DFT results

orthorhombic TmOsH5 (space group Cmcm); a thermal average over PBEsol's bands (fitted to HSE06's); electron conductivity mass m*c from the HSE06 band structure 0.662 m₀
tetragonal Ga4SnSb2Te (space group I-42m); AMSET without the carriers' screening of phonons (r²SCAN's bands fitted to HSE06's, with spin-orbit coupling); 1/τ_POP (electrons, pure crystal, 600 K) 8.4 per ps
orthorhombic TaWPS (space group Pmm2); DFT (r2SCAN); shear modulus μ 125 GPa; elastic modulus (E) 315 GPa
tetragonal HfMnFe2Co4 (space group P4/mmm); phonons alone in PBEsol, with the spins held in order, at 300 K; phonon-limited electrical resistivity at 300 K 10.77 μΩ·cm; phonon-limited electron MFP at 300 K 18.5 nm
tetragonal Ba2BiO4 (space group I4/mmm); DFT (r2SCAN); V/N 18.4 Å3/atom
Pb8Cu2O9 (space group P1), temperature: 300; r²SCAN+U; phonon thermal conductivity κph in the direction where it is highest, from the Boltzmann equation with r2SCAN+U at 300 K 1.03 W m-1 K-1; average lattice thermal conductivity of the isotopically pure crystal at 300 K (BTE, r2SCAN+U) 0.68 W m-1 K-1; 4-phonon to total scattering rate ratio τ_4ph⁻¹/τ_tot⁻¹ for heat-carrying modes (phonon BTE, r2SCAN+U, 300 K) 16.3 %; phonon mean free path at 50% cumulative lattice thermal conductivity at 300 K (BTE, r2SCAN+U) 10.2 nm; κph,a (300 K, r2SCAN+U BTE) 1.02 W m-1 K-1; lattice thermal conductivity along the b axis at 300 K (BTE, r2SCAN+U) 0.32 W m-1 K-1
monoclinic SrAl2GeO6 (space group C2/m); DFT (r2SCAN); net spin moment 0.00 Bohr magnetons per atom
rhombohedral Sr4Ti3Nb2O15 (space group R-3m); DD-r²SCANH with spin-orbit coupling; calculated band gap 3.54 eV
tetragonal ZnBeO2 (space group P4_12_12); DFT (r2SCAN); bulk modulus B0 169 GPa
UTe7O24 (space group R-3), temperature: 300; hybrid DFT (HSE06); component of the lattice thermal conductivity tensor along c at 300 K (DFT-HSE06, BTE) 35.79 W m-1 K-1
rhombohedral AgNbO3 (space group R3c); hybrid DFT (HSE06); calculated band gap 3.37 eV; vs expt.: AgNbO3 (phase not stated): band gap = 2.8 eV (approximate)
delta-Sb2Te, (01-13) slab; r²SCAN+rVV10; surface energy γ 0.46 J m-2
rhombohedral CaLa2Si2S2 (space group R-3m); DFT (r2SCAN); net spin moment 0.00 Bohr magnetons per atom
ZnIn (space group R-3m); r²SCAN+rVV10; calculated band gap 0.00 eV
V2Mo2O11 (space group P1); r²SCAN+U; formation enthalpy -2.06 eV atom⁻¹
hexagonal Re3Ni (space group P6_3/mmc); DFT (r2SCAN); mass density 18.89 g/cc; decomposition energy ΔEd (compound minus competing phases) -100 meV per atom; cohesive energy 6.94 eV atom⁻¹; N(EF) 0.34 per eV per atom
BeFeF4 (space group Cmcm), (111) surface; r²SCAN+rVV10; surface energy γ 0.65 J m-2
Mg15Ti2O14NF4 (space group Pm); DFT (r2SCAN); mass density 3.66 g/cc; decomposition energy ΔEd (compound minus competing phases) 21 meV per atom; cohesive energy 5.34 eV atom⁻¹; N(EF) 0.04 per eV per atom
orthorhombic Be2PH (space group Cmcm); DFT (r2SCAN); formation enthalpy -0.21 eV atom⁻¹
GaAlTe2 (space group R3m), temperature: 300; derived from AMSET without the carriers' screening of phonons (r²SCAN's bands fitted to HSE06's, with spin-orbit coupling), and from the phonons' Boltzmann equation (r²SCAN+rVV10); peak p-type ZT at 600 K with the lattice thermal conductivity scaled from 300 K 0.080
tetragonal La2W3O12 (space group P-42_1m), gap: HSE06, wavelength: 589, thickness: 500; r²SCAN with independent particles and HSE06's gap; difference in optical absorption threshold between polarizations 0.00 eV; α(589 nm) 0.00 per μm; theoretical maximum solar cell efficiency for a film 500 nm thick 0.0 %; independent-particle electronic dielectric constant 3.22; Abbe number Vd 38.3
rhombohedral CaMnO3 (space group R-3); r²SCAN+U; bulk modulus B0 150 GPa; vs expt.: CaMnO3 (orthorhombic perovskite, Pnma): bulk modulus = 173.4 GPa (powder, synchrotron XRD in diamond anvil cell)
Y4CuSb4 (space group Pnma), no spin; DFT (r2SCAN); formation enthalpy -1.19 eV atom⁻¹
orthorhombic K2(NO3)(N3) (space group Pca2_1); r²SCAN+rVV10; net spin moment 0.00 Bohr magnetons per atom
CsMnVO4 (space group R-3); a learned potential, harmonic, on a structure that the potential relaxed and DFT didn't; minimum optical mode frequency at Γ from a machine-learning force field (MLFF, imaginary modes negative) 58 cm^-1; highest zone-centre mode wavenumber from an ML force field neglecting LO/TO splitting 909 cm^-1; lowest vibrational wavenumber among modes that double the unit cell (machine-learned force field, negative when imaginary) 17 cm^-1; frequency of the most unstable phonon mode with a machine-learned interatomic potential (negative, or 0 if all modes are stable) 0 cm^-1; maximum phonon frequency (machine-learning potential) 913 cm^-1; average phonon frequency from a machine-learning interatomic potential 331 cm^-1
Ba4Al4Ge3Si (space group P-6m2); r²SCAN+rVV10; bulk modulus B0 51 GPa
BS (space group P63/mmc), carriers: electrons, per-atom: 0.05; DFT (r2SCAN); r2SCAN superconducting Tc for n-type doping of 0.05 electrons/atom 16.3 K; r2SCAN-based critical temperature for superconductivity in anisotropic theory under n-type doping of 0.05 electrons per atom 16.7 K; r2SCAN electron-phonon coupling constant λ at a doping of 0.05 electrons per atom 0.73; ω_log (r2SCAN, electron doping of 0.05 e/atom) 39.0 meV
cubic Li2CuSb (space group F-43m), temperature: 300; r²SCAN+rVV10; largest principal value of the r2SCAN BTE lattice thermal conductivity tensor at 300 K 4.62 W m-1 K-1; lattice contribution to the thermal conductivity at 300 K (directional average, single isotope per element, r2SCAN + BTE) 4.67 W m-1 K-1; r2SCAN BTE 4ph share of heat-carrying phonon scattering at T = 300 K 23.5 %; phonon mean free path at which the normalized cumulative κL reaches 0.5 (BTE with r2SCAN, T = 300 K) 13.1 nm; phononic thermal conductivity κph parallel to the crystallographic a axis at 300 K from the BTE at the r2SCAN level 4.62 W m-1 K-1; lattice contribution to the thermal conductivity along b at 300 K (Boltzmann transport, r2SCAN meta-GGA) 4.62 W m-1 K-1
orthorhombic CoGeTe (space group Pbca); r²SCAN+rVV10; shear modulus μ 90 GPa; elastic modulus (E) 214 GPa
tetragonal ordered Mg0.25Cd0.25Zn0.5Se (space group I-42m); r²SCAN+rVV10; bulk modulus B0 59 GPa
(SF3)(BF4) (space group P21/m), (001) surface; r²SCAN+rVV10; ionization energy 9.12 eV
monoclinic CuTeSeI (space group P2_1/c), temperature: 600, bands: hse06, carriers: holes, doping: 19; perturbation theory (r²SCAN); high-frequency dielectric constant ε∞ used in the AMSET calculation 9.4